gallium oxide (Ga2O3) [No. 148] | PET-OMAD-S (machine-learned potential) (remark: without LO-TO splitting) | highest Γ-point phonon frequency 651 cm⁻¹; vs lab value: Ga2O3 (monoclinic beta, C2/m): highest zone-centre phonon = 766.9 cm⁻¹ (single crystal, 293 K, polarized micro-Raman)
ZrTa2TiB4 [Pmm2] | rev-vdW-DF2 (remark: doubtful: it includes the strain energy of another functional's geometry) | formation energy from the elements -0.8 eV per atom
NbZn [P21/m] | DFT-r2SCAN | calculated energy gap 0.0 eV
YAgAu2 [P4/mmm], on the lattice of YRhAu2 | optB86b-vdW | calculated energy gap 0.0 eV
CaTlSeBr [R3m] | HISS | calculated energy gap 3.1 eV
Cs3SO4Br [No. 215] | SevenNet-0 (machine-learned potential) | volume 29 Å³ per atom
ordered MoSe1.25S0.25Te0.5 [No. 1] | r²SCAN+D3(BJ) | lowest optical phonon frequency at Γ (imaginary shown as negative) 94.96 cm⁻¹
Sn9Si [R3m], +3% biaxial strain in the (0001) plane | DFT-PBEsol | lowest optical phonon frequency at Γ (imaginary shown as negative) 25.03 cm⁻¹
copper cadmium iodide (Cu2CdI4) [No. 121] | DFT-r2SCAN | volume 33 Å³ per atom
yttrium ruthenium silver carbide (Y2RuAgC) [No. 123] | DFT-r2SCAN | DOS within ~0.2 eV of E_F 0.445 states/eV per atom
MnP-type PdSi, -3.6% strain along [001], no Poisson relaxation | PET-OMat-S (machine-learned potential) (remark: without LO-TO splitting) | highest Γ-point phonon frequency 386 cm⁻¹
ordered NaIn0.5Ga0.5H2 [No. 38], +2.4% strain along [001], no Poisson relaxation | PET-OMat-S (machine-learned potential) | E(ε) − E(0) 1.141 meV/atom | longitudinal stress in uniaxial tension (+) or compression (−) 0.842 GPa
ordered IrBiSe0.5S0.5 [No. 4] | DFT-PBEsol | bulk modulus K 140 GPa
stannite-type Cu2ZnGeTe4 | DFT-HSE06 | volume 28 Å³ per atom
GeCu2O4 [No. 70], +2% equibiaxial strain in (110) | r²SCAN+D3(BJ)-ATM | net magnetic moment μ 0.0 μB per atom
indium aluminum phosphide (In5AlP6) [No. 115] | DFT-r2SCAN | formation energy from the elements -0.4 eV per atom
ferroelectric LiNbO3 [No. 161], uniaxial [0001] strain of +2.4% | GW (G₀W₀@HSE06) | calculated energy gap 5.6 eV; vs lab value: unstrained LiNbO3 (R3c): band gap = 4.0 eV (approximate)
Hg2Zn3S2Se3 [R3m] | Stillinger-Weber (force field) | G_Hill 26.62 GPa | aggregate Young's modulus Y (VRH) 70.66 GPa | c11 105.5 GPa | c12 50.38 GPa | c13 47.11 GPa | c33 112.2 GPa
ordered LaTe0.5S0.5 [No. 166] | optB88-vdW | volume 30 Å³ per atom
AlB2P2Sb [No. 156], in the unit cell of GaB2P2Sb | HISS | calculated minimum direct band gap 1.821 eV
tantalum niobium vanadium sulfide (Ta2NbVS8) [No. 25] | rVV10 | formation energy from the elements -1.1 eV per atom
intermetallic Pd4Au [No. 69] | DFT-r2SCAN | unit-cell edge length a 3.944 Å | length of lattice vector b 3.941 Å | cell length c 19.86 Å | ρ 13.40 g/cm^3 | average nearest-neighbor distance 2.767 Å | average distance from Au to its 12 nearest neighbors 2.830 Å
In4N3As [No. 156], -3.6% strain along [0001], no Poisson relaxation | PET-OMat-S (machine-learned potential) | lowest optical phonon frequency at Γ (imaginary shown as negative) 36.02 cm⁻¹
intermetallic Ti2VPt [No. 123], in the unit cell of Hf2VPt | DFT-PBEsol | room-temperature resistivity 42 μΩ·cm